First-principles data

With MACE-MPA-0 (machine-learned potential), we obtain for ZrTa4C5 (R-3m) (at 10 GPa) a V/N of 11 A^3/atom.
Calculations on rock-salt TiN (Fm-3m) (+1% uniaxial strain along [001]) with PBE+D3(BJ)-ATM yield a V/N of 9 A^3/atom. Experiment gives unstrained TiN (Fm-3m) a volume of 9.49 Å³/atom (diffraction).
With DFT-PBE, we obtain for Pb4S3Se (Cmmm) a V/N of 28 A^3/atom.
With Stillinger-Weber (force field), we obtain for trigonal Cd2SSe (P3m1) (biaxially strained by +0.8% in the (10-10) plane) a V/N of 27 A^3/atom.
With DFT-PBEsol, we obtain for tetragonal Sr2NbTiO6 (P4/mmm) a V/N of 12 A^3/atom.
Calculations on orthorhombic CrMnTe2 (Pmma) (initial space group: Pmma) with MACE-MPA-0 (machine-learned potential) (remark: doubtful: it relaxed to a cell whose proportions differ from the given one's by over 8%) yield a V/N of 24 A^3/atom.
Calculations on cubic In (Pm-3m) with DFT-PBE yield a V/N of 29 A^3/atom. In experiments on In (I4/mmm), the volume is 26.02 Å³/atom (diffraction).
Calculations on orthorhombic Na2SiO3 (Cmc2_1) with PET-OMat-S (machine-learned potential) yield a V/N of 13 A^3/atom. When it is measured, the volume is 12.58 Å³/atom (diffraction).
Calculations on monoclinic SrSn2O3 (P2_1/m) with DFT-PBE yield a V/N of 18 A^3/atom.
Calculations on hexagonal Ca3Cu3SbPAs (P-6) with DFT-PBEsol yield a V/N of 19 A^3/atom.
With DFT-PBE, we obtain for orthorhombic TaNbN2 (Amm2) (uniaxial strain ε = -1% along [100]) a V/N of 11 A^3/atom.
With DFT-PBEsol, we obtain for CoCu3 (Cmmm) (+2% uniaxial strain along [100]) a V/N of 11 A^3/atom.
Calculations on CdBeSeTe (P3m1) with PET-OMat-S (machine-learned potential) yield a V/N of 26 A^3/atom.
With rigid-ion Morse (force field), we obtain for monoclinic Mg7ZnO8 (P2/m) (biaxially strained by -1.5% in the (010) plane) a V/N of 9 A^3/atom.
With PET-OMat-S (machine-learned potential), we obtain for MgTe (P63mc) a V/N of 35 A^3/atom.
Calculations on trigonal Sr2GeMnO6 (P-3m1) (4.5 GPa) with MACE-MPA-0 (machine-learned potential) (remark: not the ground state) yield a V/N of 12 A^3/atom.